Computed values

* ZnGaON (space group Pmc21): HSE06 computed bandgap energy 1.79 eV
* Ba2GeAs2 (space group P21/c): r2SCAN computed bandgap energy 0.68 eV
* BaNb2O6 (space group Pmma): r2SCAN computed bandgap energy 2.34 eV; vs expt.: BaNb2O6 (C2221): band gap 3.84 eV (powder, diffuse reflectance)
* chalcopyrite AgGaSe2 (space group I-42d): an optimally tuned hybrid with spin-orbit coupling computed bandgap energy 1.67 eV; vs expt.: band gap 1.7 eV (optical absorption edge)
* Ca2InRuO6 (space group C2/m): r2SCAN computed bandgap energy 1.21 eV
* scheelite-type YAsO4: HSE06 computed bandgap energy 6.14 eV
* ordered Mg0.75Cd0.25Se (space group P-43m): HSE06 computed bandgap energy 3.03 eV
* Ba2CuO2I (space group P21/m): HSE06 computed bandgap energy 3.96 eV
* CdZn2S3 (space group Cc): HSE06 computed bandgap energy 2.82 eV
* Li2GeO3 (space group C2/c): HSE06 computed bandgap energy 6.47 eV; vs expt.: Li2GeO3 (phase not stated): optical gap 6.0 eV (approximate value, photoluminescence)
* Rb2HfS4 (space group Pbca): HSE06 computed bandgap energy 3.07 eV
* AgMg2AlTe4 (space group I-4): HSE06 computed bandgap energy 2.47 eV
* CdAs2 (space group P63/mmc): HSE06 computed bandgap energy 0.00 eV; vs expt.: CdAs2 (tetragonal, I4122): band gap 1.0 eV
* Rb2TiSi3O9 (space group P63/m): r2SCAN computed bandgap energy 3.77 eV
* SrNb2O6 (space group P21/c): DD-r²SCANH with spin-orbit coupling computed bandgap energy 5.28 eV; vs expt.: band gap 4.18 eV (powder, UV-vis diffuse reflectance absorption edge)
* fergusonite ErTaO4 (space group C2/c): r2SCAN (remark: 4f levels left out) computed bandgap energy 4.66 eV
* ε-Ag2V4O11: DD-r²SCANH with spin-orbit coupling computed bandgap energy 1.91 eV; vs expt.: Ag2V4O11 (C2/m): band gap 2.1 eV (nanostructure, UV-vis absorption)
* AgGaTe2 (space group I-42d): DD-RSH-CAM with spin-orbit coupling computed bandgap energy 1.31 eV; vs expt.: band gap 1.32 eV (chalcopyrite, 298 K, direct)
* mullite-type Bi2Ga4O9, start: r²SCAN: GW (G₀W₀@r²SCAN) computed bandgap energy 4.82 eV; vs expt.: band gap 2.75 eV (powder)
* In4Se3 (space group Pnnm): DD-RSH-CAM with spin-orbit coupling computed bandgap energy 0.58 eV; vs expt.: band gap 0.65 eV (approximate)
* ordered Mg0.2Cd0.8Te (space group I-4): HSE06 computed bandgap energy 1.93 eV
* Sr2AuIn3 (space group Cm): r2SCAN computed bandgap energy 0.00 eV
* keatite (SiO2) (space group P43212): HSE06 computed bandgap energy 7.57 eV; vs expt.: SiO2 (phase not stated): band gap 9.0 eV (indirect)
* Ag3Pb2Cl7 (space group Cmc21): HSE06 computed bandgap energy 3.68 eV